Compound & Symmetry & System & measured & Functional & Remark & V/N [Å³/atom] \\
\hline
Mg$_{5}$S$_{3}$Te$_{2}$ & #119 & - & - & PBEsol+D3(BJ) & doubtful: it relaxed to a cell whose proportions differ from the given one's by over 8% & 25.8 \\
BaCaGa$_{4}$O$_{8}$ & #44 & +1% biaxial strain in the (001) plane & unstrained BaCaGa4O8 (Imm2): volume = 14.01 Å³/atom (293 K, diffraction) & DFT (PBEsol) & - & 14.0 \\
TiVCN & #160 & - & - & DFT (PBEsol) & - & 9.1 \\
Pd$_{2}$Ge & #62 & - & - & DFT (PBEsol) & - & 14.9 \\
Ba$_{2}$ZrTiO$_{6}$ & #38 & +2% biaxial strain in the (001) plane & - & rigid-ion Morse (force field) & doubtful & 14.2 \\
IrAg & #187 & - & - & DFT (PBE) & - & 15.9 \\
GaB$_{3}$N$_{2}$As$_{2}$ & #25 & - & - & rVV10 & - & 14.7 \\
Al$_{2}$MoO$_{6}$ & #162 & - & - & vdW-DF-C09 & - & 9.4 \\
Cr$_{2}$CGe MAX phase & #194 & - & - & DFT (PBEsol) & - & 10.8 \\
Ge2OF2 & C2/m & -0.5% biaxial strain in the (001) plane & - & r2SCAN+rVV10 & - & 15.4 \\
RuCoNi$_{2}$Si$_{8}$ & #160 & at 4 GPa & - & DFT (PBEsol) & - & 13.0 \\
LaSb$_{2}$AlO$_{6}$ & #146 & at 7.5 GPa & - & PET-OMat-S (machine-learned potential) & - & 13.3 \\
Ni$_{3}$Sn$_{2}$Bi$_{2}$ & #8 & at 9 GPa & - & DFT-LDA & - & 17.4 \\
Ga$_{3}$P$_{2}$N & #36 & +1.6% uniaxial strain along [001] & - & MACE-MPA-0 (machine-learned potential) & - & 17.5 \\
CoCu & #187 & - & - & DFT (PBE) & - & 11.5 \\
BaCoFeAs$_{2}$ & #119 & -2% biaxial strain in the (001) plane & - & DFT (PBE) & - & 19.5 \\
antiperovskite Ni$_{3}$GaC & - & - & - & DFT (PBE) & - & 10.8 \\
HgZnS$_{2}$ & #3 & - & - & MACE-MPA-0 (machine-learned potential) & - & 21.1 \\
TiWRh$_{4}$ & #216 & - & - & PET-OMat-S (machine-learned potential) & - & 15.2 \\
galena (lead(II) sulfide) & - & - & volume = 25.86 Å³/atom (120 K, diffraction) & PET-OMAD-S (machine-learned potential) & - & 25.7 \\
B2 CoFe & #221 & - & volume = 11.66 Å³/atom (diffraction) & DFT-LDA & - & 10.5 \\
PtAg & P63/mmc & - & - & DFT (PBEsol) & - & 15.6 \\
scandium thiophosphate & #82 & - & - & PET-OMAD-S (machine-learned potential) & - & 22.1 \\
LaAl$_{6}$ & #221 & - & - & r2SCAN meta-GGA & - & 31.4 \\